{"formula": "orthorhombic KSrCaBiO5", "sg": "Imm2", "xc": "hybrid DFT (HSE06)", "density [g/cm³]": 5.207, "mean distance to the nearest neighbour [Å]": 2.242, "lattice constant a [Å]": 4.177, "lattice constant b [Å]": 6.138, "lattice constant c [Å]": 11.34, "mean distance from Sr to its 7 nearest neighbours [Å]": 2.578}
{"formula": "monoclinic GaAlSbP", "sg": "Pm", "xc": "DFT (PBEsol)", "density [g/cm³]": 4.259, "mean distance to the nearest neighbour [Å]": 2.462, "lattice constant a [Å]": 7.104, "lattice constant b [Å]": 4.094, "lattice constant c [Å]": 13.57, "β of the conventional cell [°]": 99.83}
{"formula": "La4Zn4SiGe3", "sg": "Imm2", "xc": "DFT (r2SCAN)", "density [g/cm³]": 6.401, "mean distance to the nearest neighbour [Å]": 2.720, "lattice constant a [Å]": 4.243, "lattice constant b [Å]": 17.68, "lattice constant c [Å]": 7.352, "mean distance from Si to its 3 nearest neighbours [Å]": 2.425}
{"formula": "CsKTaBr4I2", "sg": "I-4m2", "xc": "DFT (r2SCAN)", "density [g/cm³]": 4.609, "mean distance to the nearest neighbour [Å]": 2.905, "lattice constant a [Å]": 7.732, "lattice constant c [Å]": 11.16, "mean distance from Cs to its 12 nearest neighbours [Å]": 3.896, "mean distance from K to its 12 nearest neighbours [Å]": 3.896}
{"formula": "PdSnTeSe3", "sg": "P21", "xc": "DFT (PBEsol)", "density [g/cm³]": 6.553, "mean distance to the nearest neighbour [Å]": 2.540, "lattice constant a [Å]": 6.408, "lattice constant b [Å]": 6.076, "lattice constant c [Å]": 7.676, "β of the conventional cell [°]": 90.26}
{"formula": "triclinic La3LuW6O24", "sg": "P1", "xc": "DFT (r2SCAN)", "density [g/cm³]": 6.922, "mean distance to the nearest neighbour [Å]": 1.873, "lattice constant a [Å]": 7.016, "lattice constant b [Å]": 7.036, "lattice constant c [Å]": 11.60, "mean distance from La to its 8 nearest neighbours [Å]": 2.500}
{"formula": "CoNiAgAl3", "sg": "I4/mmm", "xc": "DFT (r2SCAN)", "density [g/cm³]": 6.492, "mean distance to the nearest neighbour [Å]": 2.509, "lattice constant a [Å]": 4.038, "lattice constant c [Å]": 19.23, "mean distance from Co to its 8 nearest neighbours [Å]": 2.465, "mean distance from Ni to its 8 nearest neighbours [Å]": 2.465}
{"formula": "BiSe2Cl4", "sg": "P-1", "xc": "HSE06+D3", "density [g/cm³]": 3.867, "mean distance to the nearest neighbour [Å]": 2.555, "lattice constant a [Å]": 7.298, "lattice constant b [Å]": 7.229, "lattice constant c [Å]": 8.708, "mean distance from Se to its 2 nearest neighbours [Å]": 2.288}
{"formula": "monoclinic Rb2BaCd2SeS3", "sg": "Cm", "xc": "hybrid DFT (HSE06)", "density [g/cm³]": 4.001, "mean distance to the nearest neighbour [Å]": 2.836, "lattice constant a [Å]": 17.06, "lattice constant b [Å]": 4.383, "lattice constant c [Å]": 8.691, "β of the conventional cell [°]": 115.2}
{"formula": "tetragonal Ag6GeSO8", "sg": "I41/amd", "xc": "DFT (r2SCAN)", "density [g/cm³]": 6.561, "mean distance to the nearest neighbour [Å]": 1.861, "lattice constant a [Å]": 6.979, "lattice constant c [Å]": 18.29, "mean distance from Ge to its 4 nearest neighbours [Å]": 1.767, "experimental value": "a = 7.149, c = 18.063 Å (diffraction)"}
{"formula": "orthorhombic Mn2MoWPt2Ni2", "sg": "Fmmm", "xc": "DFT (PBEsol)", "remark": "doubtful", "density [g/cm³]": 14.44, "mean distance to the nearest neighbour [Å]": 2.571, "lattice constant a [Å]": 7.107, "lattice constant b [Å]": 7.434, "lattice constant c [Å]": 7.809, "mean distance from Mo to its 12 nearest neighbours [Å]": 2.635}
{"formula": "orthorhombic Ta4ReWMn2", "sg": "Pmm2", "xc": "DFT (r2SCAN)", "density [g/cm³]": 16.23, "mean distance to the nearest neighbour [Å]": 2.660, "lattice constant a [Å]": 3.129, "lattice constant b [Å]": 4.444, "lattice constant c [Å]": 8.856, "mean distance from W to its 14 nearest neighbours [Å]": 2.924}
{"formula": "orthorhombic LaYbSe2S", "sg": "Cmc21", "xc": "DFT (r2SCAN)", "density [g/cm³]": 6.446, "lattice constant c [Å]": 10.03}
{"formula": "La2RuRh3Si2P2", "sg": "C2", "xc": "DFT (r2SCAN)", "density [g/cm³]": 7.832, "mean distance to the nearest neighbour [Å]": 2.536, "lattice constant a [Å]": 5.796, "lattice constant b [Å]": 10.17, "lattice constant c [Å]": 5.798, "β of the conventional cell [°]": 90.05}
{"formula": "tetragonal ordered Hf0.75Ti0.25Mo2", "sg": "P-4m2", "xc": "DFT (r2SCAN)", "density [g/cm³]": 10.58, "mean distance to the nearest neighbour [Å]": 2.799, "lattice constant a [Å]": 5.313, "lattice constant c [Å]": 7.513, "mean distance from Hf to its 16 nearest neighbours [Å]": 3.152}
{"formula": "orthorhombic TiNb3NiCu3", "sg": "Pmm2", "xc": "DFT (r2SCAN)", "density [g/cm³]": 8.144, "mean distance to the nearest neighbour [Å]": 2.591, "lattice constant a [Å]": 3.021, "lattice constant b [Å]": 6.703, "lattice constant c [Å]": 5.799, "mean distance from Ti to its 14 nearest neighbours [Å]": 2.893}
{"formula": "Cd4SeS3", "sg": "Amm2", "xc": "DFT (r2SCAN)", "density [g/cm³]": 4.933, "mean distance to the nearest neighbour [Å]": 2.560, "lattice constant a [Å]": 4.207, "lattice constant b [Å]": 8.415, "lattice constant c [Å]": 11.88, "mean distance from S to its 4 nearest neighbours [Å]": 2.557}
{"formula": "trigonal Ba3TaNbTiO9", "sg": "P3m1", "xc": "DFT (r2SCAN)", "density [g/cm³]": 7.204, "mean distance to the nearest neighbour [Å]": 2.186, "lattice constant a [Å]": 5.755, "lattice constant c [Å]": 7.052, "mean distance from Ta to its 6 nearest neighbours [Å]": 2.020, "mean distance from Nb to its 6 nearest neighbours [Å]": 2.049}
{"formula": "monoclinic MnCu3Fe2Ge6", "sg": "C2/m", "xc": "DFT (r2SCAN)", "density [g/cm³]": 7.274, "mean distance to the nearest neighbour [Å]": 2.465, "lattice constant a [Å]": 10.18, "lattice constant b [Å]": 8.172, "lattice constant c [Å]": 4.949, "β of the conventional cell [°]": 118.4}
{"formula": "monoclinic Sr4Ir2Cd3In", "sg": "Cm", "xc": "DFT (r2SCAN)", "density [g/cm³]": 6.898, "mean distance to the nearest neighbour [Å]": 2.924, "lattice constant a [Å]": 11.65, "lattice constant b [Å]": 4.429, "lattice constant c [Å]": 12.02, "β of the conventional cell [°]": 112.9}
{"formula": "triclinic Ti2TaMoC3", "sg": "P-1", "xc": "DFT (r2SCAN)", "density [g/cm³]": 8.248, "mean distance to the nearest neighbour [Å]": 2.106, "lattice constant a [Å]": 5.327, "lattice constant b [Å]": 6.151, "lattice constant c [Å]": 6.155, "mean distance from Ta to its 5 nearest neighbours [Å]": 2.180}
{"formula": "monoclinic NbW2S3Te2Se", "sg": "Cm", "xc": "r2SCAN+D3(BJ)", "density [g/cm³]": 7.650, "mean distance to the nearest neighbour [Å]": 2.486, "lattice constant a [Å]": 13.25, "lattice constant b [Å]": 3.374, "lattice constant c [Å]": 10.22, "β of the conventional cell [°]": 122.1}
{"formula": "monoclinic RbKIn2Sb2H2", "sg": "Pm", "xc": "hybrid DFT (HSE06)", "density [g/cm³]": 4.126, "mean distance to the nearest neighbour [Å]": 2.340, "mean distance from K to its 3 nearest neighbours [Å]": 2.839, "mean distance from Rb to its 3 nearest neighbours [Å]": 2.925}
{"formula": "orthorhombic Zr4AgAu3Zn8", "sg": "Imm2", "xc": "DFT (r2SCAN)", "density [g/cm³]": 9.724, "mean distance to the nearest neighbour [Å]": 2.729, "lattice constant a [Å]": 6.360, "lattice constant b [Å]": 8.735, "lattice constant c [Å]": 9.755, "mean distance from Au to its 12 nearest neighbours [Å]": 2.886}
{"formula": "orthorhombic Nb6AgHg3", "sg": "Amm2", "xc": "DFT (r2SCAN)", "density [g/cm³]": 11.20, "mean distance to the nearest neighbour [Å]": 2.859, "lattice constant a [Å]": 4.813, "lattice constant b [Å]": 4.813, "lattice constant c [Å]": 16.22, "mean distance from Ag to its 14 nearest neighbours [Å]": 3.141}
{"formula": "Cs4BaSrCd2As4", "sg": "I-42m", "xc": "DFT (r2SCAN)", "density [g/cm³]": 4.768, "mean distance to the nearest neighbour [Å]": 3.282, "lattice constant a [Å]": 7.224, "lattice constant c [Å]": 17.10, "mean distance from Sr to its 4 nearest neighbours [Å]": 2.997, "mean distance from Ba to its 4 nearest neighbours [Å]": 3.105}
{"formula": "triclinic CaMg3Nb2N6", "sg": "P1", "xc": "DFT (r2SCAN)", "density [g/cm³]": 4.055, "mean distance to the nearest neighbour [Å]": 2.028, "lattice constant a [Å]": 5.763, "lattice constant b [Å]": 5.790, "lattice constant c [Å]": 5.856, "mean distance from Ca to its 5 nearest neighbours [Å]": 2.322}
{"formula": "Sc6TeSSe", "sg": "Cm", "xc": "DFT (r2SCAN)", "density [g/cm³]": 4.378, "mean distance to the nearest neighbour [Å]": 2.712, "lattice constant a [Å]": 11.47, "lattice constant b [Å]": 3.717, "lattice constant c [Å]": 9.055, "β of the conventional cell [°]": 92.92}
{"formula": "Sr3CaO12", "sg": "C2", "xc": "hybrid DFT (HSE06)", "density [g/cm³]": 3.685, "mean distance to the nearest neighbour [Å]": 1.695, "lattice constant a [Å]": 13.58, "lattice constant b [Å]": 5.920, "lattice constant c [Å]": 6.235, "β of the conventional cell [°]": 117.1}
{"formula": "orthorhombic BaSrBi2Cu2S6", "sg": "Amm2", "xc": "DFT (r2SCAN)", "density [g/cm³]": 5.686, "mean distance to the nearest neighbour [Å]": 2.567, "lattice constant a [Å]": 10.49, "lattice constant b [Å]": 4.041, "lattice constant c [Å]": 13.26, "mean distance from Ba to its 6 nearest neighbours [Å]": 3.182}
{"formula": "Mg4SnGe3N8", "sg": "P1", "xc": "hybrid DFT (HSE06)", "density [g/cm³]": 4.648, "mean distance to the nearest neighbour [Å]": 1.920, "lattice constant a [Å]": 5.230, "lattice constant b [Å]": 5.593, "lattice constant c [Å]": 6.667, "mean distance from Ge to its 4 nearest neighbours [Å]": 1.866}
{"formula": "monoclinic AgCu2AsSe3S", "sg": "Cm", "xc": "DFT (r2SCAN)", "density [g/cm³]": 5.494, "mean distance to the nearest neighbour [Å]": 2.348, "mean distance from S to its 4 nearest neighbours [Å]": 2.330, "mean distance from Se to its 4 nearest neighbours [Å]": 2.467}